According to r²SCAN, platinum [Fm-3m, No. 225] has a density of states within about 0.2 eV of the Fermi level of 1.727 states/eV per atom and a mean Fermi velocity of 4.335 10⁵ m/s.
According to HSE06@PBE, Zn3STe2 [C222, No. 21] (ε_biax = -1.2% in the (001) plane) has a calculated smallest direct gap of 2.002 eV.
According to GGA-PBEsol, NiCuAl2 [P-6m2, No. 187] (at the lattice parameters of AgCuAl2) has a calculated band gap of 0.00 eV.
At the PET-MAD-S 1.6 (machine-learned potential) level, t-tellurium (ε_biax = +1% in the (0001) plane) (remark: without LO-TO splitting) shows a top optical phonon of 139 cm⁻¹. In the lab, unstrained Te (P3121) shows a highest zone-centre phonon of 141.2 cm⁻¹ (powder, Raman).
According to revPBE, ZnMn2Se4 [Fd-3m] has a density of states within about 0.4 eV of the Fermi level of 0.420 states/eV per atom, a spin polarisation near the Fermi level of 70.72 % and a largest spin moment on one atom of 3.823 μB.
At the rVV10 level, TiGeSe4 [P2/m] shows a volume of 23.5 Å³ per atom.
According to PET-MAD-S 1.6+D3(BJ) (machine-learned potential), Ti3Pt3Ge2Si [C2221, No. 20] has a volume of 17.0 Å³ per atom.
At the PBE+D3(BJ) level, HfSnSSe3 [P3m1] (at 4.5 GPa) shows a calculated band gap of 0.00 eV.
At the CHGNet 0.3.0 (machine-learned potential) level, ordered Ge0.375Si0.625 [Cmm2, No. 35] (external pressure of 6 GPa) shows a volume of 20.3 Å³ per atom.
According to CHGNet 0.3.0 (machine-learned potential), Ir2WTiO8 [Pm, No. 6] has a volume of 11.2 Å³ per atom.
According to PET-OMat-S (machine-learned potential), PtTiSi2 [Pmn21, No. 31] has a shear modulus (Hill average) of 51.54 GPa, a Young's modulus (Hill average) of 138.3 GPa, a Poisson's ratio (Hill average) of 0.342, a longitudinal speed of sound in a polycrystal of 5.188 km/s, a transverse speed of sound in a polycrystal of 2.542 km/s and an elastic Debye temperature of 340.4 K.
At the PET-OMAD-S (machine-learned potential) level, Cu2GaBSi2 [P-6m2] (remark: without LO-TO splitting) shows a top optical phonon of 492 cm⁻¹.